DFT results

When InAgPBr (P2/m, #10) is calculated with PBEsol, the lattice parameter along the a axis is 6.878 Å, the lattice parameter b is 3.913 Å, the c is 9.724 Å, the density is 6.369 g/cm³, the mean nearest-neighbour distance is 2.652 Å and the ∠(a, c) of the conventional cell is 94.33 deg.
In experiments on unstrained NiAs2 (marcasite, Pnnm), the density is 7.09 g/cm³ (298 K). When NiAs2 (C2/c, #15) (+3% uniaxial strain along [001]) is calculated with PBEsol, the lattice parameter along the a axis is 6.545 Å, the lattice parameter b is 5.887 Å, the c is 6.113 Å, the density is 6.680 g/cm³, the mean nearest-neighbour distance is 2.297 Å and the minimum first-shell distance around As is 2.297 Å.
When Ga2B4N3P3 (Cm, #8) is calculated with PBEsol, the lattice parameter along the a axis is 11.52 Å, the lattice parameter b is 3.043 Å, the c is 7.545 Å, the density is 4.152 g/cm³, the mean nearest-neighbour distance is 1.766 Å and the ∠(a, c) of the conventional cell is 106.1 deg.
When NiTb2B10 (Pbam, #55) is calculated with PBE, the lattice parameter along the a axis is 5.547 Å, the lattice parameter b is 11.10 Å and the c is 4.149 Å.
Measurements on TiLi2GeO5 (P4/nmm) at ambient pressure find a = 6.611, c = 4.437 Å (X-ray powder diffraction). When natisite-type TiLi2GeO5 (at 15 GPa) is calculated with PBEsol, the lattice parameter along the a axis is 6.534 Å, the c is 4.013 Å, the density is 4.155 g/cm³, the mean nearest-neighbour distance is 1.768 Å, the minimum first-shell distance around Ge is 1.726 Å and the longest Ge–neighbour distance in the first coordination sphere is 1.726 Å.
We ran rev-vdW-DF2 on Ga2AlB3N6 (R3) (at 1.5 GPa) and found that its lattice parameter along the a axis is 4.912 Å, its c is 18.80 Å, its density is 3.587 g/cm³, its mean nearest-neighbour distance is 1.561 Å, its minimum first-shell distance around Ga is 1.781 Å and its longest Ga–neighbour distance in the first coordination sphere is 1.781 Å.
In experiments on V2O5 (Pmmn), the density is 3.357 g/cm³. We ran PBE on V2O5 (I4/mmm, #139) and found that its lattice parameter along the a axis is 4.976 Å, its c is 8.811 Å, its density is 2.769 g/cm³ and its mean nearest-neighbour distance is 1.791 Å.
We ran PBEsol on PbCsCl2Br perovskite (P4/mmm, #123) and found that its lattice parameter along the a axis is 5.617 Å, its c is 5.902 Å, its density is 4.377 g/cm³, its mean nearest-neighbour distance is 3.070 Å, its minimum first-shell distance around Br is 2.951 Å and its longest Br–neighbour distance in the first coordination sphere is 2.951 Å.
Measurements on BaI2 (Pnma) find a = 8.922, b = 5.304, c = 10.695 Å (quoted from Brackett et al., on the paper's own axes). Measurements on unstrained BaI2 (C23, Pnma) find a density of 5.15 g/cm³. When orthorhombic BaI2 (+0.75% uniaxial strain along [100]) is calculated with PBE, the lattice parameter along the a axis is 9.038 Å, the lattice parameter b is 5.409 Å, the c is 10.82 Å, the density is 4.911 g/cm³, the mean nearest-neighbour distance is 3.543 Å and the minimum first-shell distance around Ba is 3.522 Å.
We ran PBEsol on Si2CGe (Pm, #6) (-0.75% biaxial strain in the (001) plane) and found that its lattice parameter along the a axis is 6.165 Å, its lattice parameter b is 3.377 Å, its c is 8.472 Å, its density is 3.977 g/cm³, its mean nearest-neighbour distance is 2.022 Å and its minimum first-shell distance around C is 1.889 Å.
When MgSn2CdS4 (Cmmm) (at 4 GPa) is calculated with r2SCAN, the lattice parameter along the a axis is 7.787 Å, the lattice parameter b is 10.96 Å, the c is 3.869 Å, the density is 5.054 g/cm³, the mean nearest-neighbour distance is 2.711 Å and the minimum first-shell distance around Sn is 2.740 Å.
We ran r2SCAN on AlIn5As6 (Cm, #8) (-3% uniaxial strain along [100]) and found that its lattice parameter along the a axis is 21.95 Å, its lattice parameter b is 4.276 Å, its c is 7.443 Å, its density is 5.373 g/cm³, its mean nearest-neighbour distance is 2.561 Å and its minimum first-shell distance around In is 2.598 Å.
We ran PBEsol on TiNi2Cu (Fm-3m) and found that its lattice parameter along the a axis is 5.734 Å, its density is 8.060 g/cm³ and its mean nearest-neighbour distance is 2.483 Å.
Measurements on CdAs2 (I4122) find a = 7.95, c = 4.67 Å (powder, X-ray diffraction) and a density of 5.88 g/cm³ (tetragonal). When CdAs2 (I4_122, #98) is calculated with r2SCAN, the lattice parameter along the a axis is 8.051 Å, the c is 4.712 Å, the density is 5.703 g/cm³, the mean nearest-neighbour distance is 2.537 Å, the minimum first-shell distance around As is 2.444 Å and the longest As–neighbour distance in the first coordination sphere is 2.724 Å.
When CrTl2LiF6 (Fm-3m, #225) is calculated with PBE+U, the lattice parameter along the a axis is 8.378 Å.
When TaNbMo2 (P2/m) is calculated with PBEsol, the lattice parameter along the a axis is 2.802 Å, the lattice parameter b is 4.456 Å, the c is 5.305 Å, the density is 11.84 g/cm³, the mean nearest-neighbour distance is 2.741 Å and the ∠(a, c) of the conventional cell is 99.52 deg.
We ran PBE on Fe2Pr3Tm2 (C2/c, #15) and found that its lattice parameter along the a axis is 16.00 Å, its lattice parameter b is 6.424 Å, its c is 7.137 Å and its ∠(a, c) of the conventional cell is 95.40 deg.
In the lab, Pd (Fm-3m) at ambient pressure shows a density of 12 g/cm³ (near STP). In the lab, Pd (cubic, Fm-3m) at ambient pressure shows a = 3.89 Å. We ran PBE on Pd (Fm-3m) (at 10 GPa) and found that its lattice parameter along the a axis is 3.874 Å, its density is 12.16 g/cm³, its mean nearest-neighbour distance is 2.739 Å, its minimum first-shell distance around Pd is 2.739 Å, its longest Pd–neighbour distance in the first coordination sphere is 2.739 Å and its volumetric change is -5.003 %.
We ran PBEsol on Ga6Se7 (P2_1/m, #11) and found that its lattice parameter along the a axis is 8.785 Å, its lattice parameter b is 3.825 Å, its c is 16.59 Å, its density is 5.870 g/cm³, its mean nearest-neighbour distance is 2.545 Å and its ∠(a, c) of the conventional cell is 99.78 deg.
When NbTaAsP (Pmm2, #25) (-1.5% biaxial strain in the (001) plane) is calculated with r2SCAN, the lattice parameter along the a axis is 3.334 Å, the lattice parameter b is 3.344 Å, the c is 11.77 Å, the density is 9.617 g/cm³, the mean nearest-neighbour distance is 2.548 Å and the minimum first-shell distance around As is 2.578 Å.
When FeTbB2C2 (I4/mmm, #139) is calculated with PBE, the lattice parameter along the a axis is 7.546 Å and the c is 8.113 Å.
We ran r2SCAN on Ta8CN7 (Pm) (-1.5% uniaxial strain along [100]) and found that its lattice parameter along the a axis is 5.534 Å, its lattice parameter b is 6.504 Å, its c is 5.761 Å, its density is 12.47 g/cm³, its mean nearest-neighbour distance is 2.043 Å and its minimum first-shell distance around N is 1.995 Å.
When WMoO6 (Pm) (+1.2% uniaxial strain along [010]) is calculated with rVV10, the lattice parameter along the a axis is 3.863 Å, the lattice parameter b is 3.791 Å, the c is 7.234 Å, the density is 6.063 g/cm³, the mean nearest-neighbour distance is 1.795 Å and the minimum first-shell distance around Mo is 1.685 Å.
When SnSi7C8 (P3m1) (-2% uniaxial strain along [0001]) is calculated with PBEsol, the lattice parameter along the a axis is 3.144 Å, the c is 20.22 Å, the density is 3.947 g/cm³, the mean nearest-neighbour distance is 1.875 Å, the minimum first-shell distance around Si is 1.828 Å and the longest Si–neighbour distance in the first coordination sphere is 1.911 Å.